Simulation summary

trigonal RuAgKCl₆ [#149], selenium-on-chlorine substitution, doped with 5.56% selenium by GW (G0W0@r2SCAN) -> theoretical largest energy gap near the Fermi level 1.133 eV, theoretical HOMO-LUMO energy gap ΔE_HL 1.099 eV
orthorhombic Ni₃Rb₂S₄ [#69], neutral sulfur antisite on the nickel site (site 2 of 2), periodic cell with 36 atoms by r2SCAN+rVV10 -> theoretical largest energy gap near the Fermi level 0.983 eV, theoretical HOMO-LUMO energy gap ΔE_HL 0.983 eV
trigonal CdPb₅S₆ [#164] by DD-PBE0 -> theoretical largest energy gap near the Fermi level 0.836 eV, theoretical HOMO-LUMO energy gap ΔE_HL 0.836 eV
orthorhombic GaSc₃N₄ [#47], zirconium-on-scandium substitution (site 3 of 4), doped with 8.33% zirconium by r2SCAN+SOC -> theoretical largest energy gap near the Fermi level 0.720 eV, theoretical HOMO-LUMO energy gap ΔE_HL 0.000 eV
monoclinic AgAuC₄N₄ [#13] by r2SCAN meta-GGA -> theoretical largest energy gap near the Fermi level 2.907 eV, theoretical HOMO-LUMO energy gap ΔE_HL 2.907 eV
rhombohedral NbCu₃Se₃Te [#160], neutral selenium antisite on the tellurium site, periodic cell with 32 atoms by DFT (PBEsol) -> theoretical largest energy gap near the Fermi level 1.139 eV, theoretical HOMO-LUMO energy gap ΔE_HL 1.139 eV
rhombohedral RhInF₆ [#148], iridium-on-rhodium substitution, 1-in-4 replacement by B1WC -> theoretical largest energy gap near the Fermi level 2.705 eV, theoretical HOMO-LUMO energy gap ΔE_HL 2.705 eV
corundum (Al₂O₃), iron-on-aluminum substitution, 1-in-16 replacement by PBEsol+SOC (remark: doubtful) -> theoretical largest energy gap near the Fermi level 2.145 eV [observed: undoped Al2O3 (sapphire, R-3c): band gap = 8.86 eV (perpendicular orientation)]
Zn₂SiO₄-II by HSE06 hybrid DFT -> theoretical largest energy gap near the Fermi level 4.696 eV, theoretical HOMO-LUMO energy gap ΔE_HL 4.696 eV [observed: Zn2SiO4 (willemite, R-3): band gap = 5.4 eV]
CaSnF6 [Fm-3m] by DFT-LDA -> theoretical largest energy gap near the Fermi level 5.471 eV, theoretical HOMO-LUMO energy gap ΔE_HL 5.471 eV
trigonal AlB₂As₃ [#156], neutral aluminum vacancy, periodic cell with 54 atoms by HSE06 hybrid DFT -> theoretical largest energy gap near the Fermi level 0.332 eV, theoretical HOMO-LUMO energy gap ΔE_HL 0.000 eV
orthorhombic MgSiN₂, cadmium-on-magnesium substitution, 1-in-8 replacement by DD-PBE0 -> theoretical largest energy gap near the Fermi level 5.556 eV, theoretical HOMO-LUMO energy gap ΔE_HL 5.556 eV [observed: undoped MgSiN2 (wurtzite-type superstructure, orthorhombic, Pna21): band gap = 5.6 eV (powder, X-ray absorption and emission spectroscopy)]
monoclinic SiP₂O₇ [#14], neutral oxygen self-interstitial, periodic cell with 40 atoms by r2SCAN+D3(BJ)-ATM -> theoretical largest energy gap near the Fermi level 5.638 eV, theoretical HOMO-LUMO energy gap ΔE_HL 5.638 eV
paraguanajuatite (Bi₂Se₃), antimony-on-selenium substitution (3-fold site), 1-in-21 replacement by r2SCAN+D4 -> theoretical largest energy gap near the Fermi level 0.385 eV, theoretical HOMO-LUMO energy gap ΔE_HL 0.000 eV [observed: undoped Bi2Se3 (tetradymite type, R-3m): band gap = 0.28 eV]
ZnAl2O4 spinel [Fd-3m] by DD-PBE0 -> theoretical largest energy gap near the Fermi level 7.356 eV, theoretical HOMO-LUMO energy gap ΔE_HL 7.356 eV
triclinic NaC₄N₃ [#2], oxygen-on-nitrogen substitution (site 1 of 3), 1-in-18 replacement by HSE06 hybrid DFT -> theoretical largest energy gap near the Fermi level 3.451 eV, theoretical HOMO-LUMO energy gap ΔE_HL 3.451 eV, net magnetic moment of the simulation cell (spin only) 1 μB, highest spin moment of any atom 0.195 μB
BaAu2O2 [I41/amd] by HSE06 hybrid DFT -> theoretical largest energy gap near the Fermi level 2.463 eV, theoretical HOMO-LUMO energy gap ΔE_HL 2.463 eV
orthorhombic PtNa₂Se₂ [#36] by evGW0@r2SCAN -> theoretical largest energy gap near the Fermi level 2.185 eV, theoretical HOMO-LUMO energy gap ΔE_HL 2.185 eV
tetragonal Al₂SrTe₄ [#97], neutral aluminum vacancy, periodic cell with 28 atoms by r2SCAN meta-GGA -> theoretical largest energy gap near the Fermi level 0.857 eV, theoretical HOMO-LUMO energy gap ΔE_HL 0.096 eV
orthorhombic Zn₂MgO₃ [#20], calcium-on-magnesium substitution, 1-in-8 replacement by r2SCAN+D3(BJ) -> theoretical largest energy gap near the Fermi level 2.090 eV, theoretical HOMO-LUMO energy gap ΔE_HL 2.090 eV [observed: Zn2MgO3 (alloy, P63mc): band gap = 3.99 eV (film, optical transmission)]
tetragonal MgNaSb [#129] by DFT (PBEsol) -> theoretical largest energy gap near the Fermi level 1.022 eV, theoretical HOMO-LUMO energy gap ΔE_HL 1.022 eV
tetragonal AuSr₈As₅ [#82], lanthanum-on-strontium substitution (site 2 of 2), 1-in-16 replacement by HSE06 hybrid DFT -> theoretical largest energy gap near the Fermi level 0.936 eV, theoretical HOMO-LUMO energy gap ΔE_HL 0.261 eV, net magnetic moment of the simulation cell (spin only) 1 μB
rhombohedral Hf₂SnSrO₆ [#146] by r2SCAN meta-GGA -> theoretical largest energy gap near the Fermi level 3.500 eV, theoretical HOMO-LUMO energy gap ΔE_HL 3.500 eV
orthorhombic Cd₂OS [#62], copper-on-cadmium substitution (4-fold site), 1-in-16 replacement by DD-RSH-CAM -> theoretical largest energy gap near the Fermi level 1.583 eV, theoretical HOMO-LUMO energy gap ΔE_HL 1.583 eV, net magnetic moment of the simulation cell (spin only) 1 μB, highest spin moment of any atom 0.891 μB
Al4PAs3 [Pmn21] by r2SCAN meta-GGA -> theoretical largest energy gap near the Fermi level 1.687 eV, theoretical HOMO-LUMO energy gap ΔE_HL 1.687 eV
triclinic Sb₂S₃ [#2] by HSE06+D3(BJ) -> theoretical largest energy gap near the Fermi level 2.581 eV, theoretical HOMO-LUMO energy gap ΔE_HL 2.581 eV [observed: Sb2S3 (antimonite, Pnma): band gap = 1.7 eV]
Sr4IrO6 [R-3c], Nb substituting for Ir, 1 in 4 by r2SCAN meta-GGA -> theoretical largest energy gap near the Fermi level 1.874 eV, theoretical HOMO-LUMO energy gap ΔE_HL 0.000 eV
monoclinic Cu₂B₂SSe₃ [#5], zinc-on-copper substitution, 1-in-8 replacement by HSE06 hybrid DFT -> theoretical largest energy gap near the Fermi level 2.104 eV, theoretical HOMO-LUMO energy gap ΔE_HL 0.000 eV
SrCaZnPAs [Cmc21], Cd substituting for Zn, 1 in 6 by DD-r2SCANH+SOC -> theoretical largest energy gap near the Fermi level 1.645 eV, theoretical HOMO-LUMO energy gap ΔE_HL 1.645 eV
monoclinic PbSrBa₂Se₄ [#10], neutral barium vacancy (site 2 of 2), periodic cell with 32 atoms by DFT-LDA -> theoretical largest energy gap near the Fermi level 2.166 eV, theoretical HOMO-LUMO energy gap ΔE_HL 0.000 eV
orthorhombic MoWS₂Se₂ [#31], gallium-on-tungsten substitution, 1-in-4 replacement by r2SCAN+rVV10 -> theoretical largest energy gap near the Fermi level 0.284 eV, theoretical HOMO-LUMO energy gap ΔE_HL 0.000 eV [observed: MoWS2Se2 (alloy, P63/mmc): optical gap = 1.74 eV (nanostructure, UV-Vis absorbance)]
orthorhombic ZnNiGeO₄ [#63] by optB88-vdW (remark: not the ground state) -> theoretical largest energy gap near the Fermi level 0.838 eV, theoretical HOMO-LUMO energy gap ΔE_HL 0.838 eV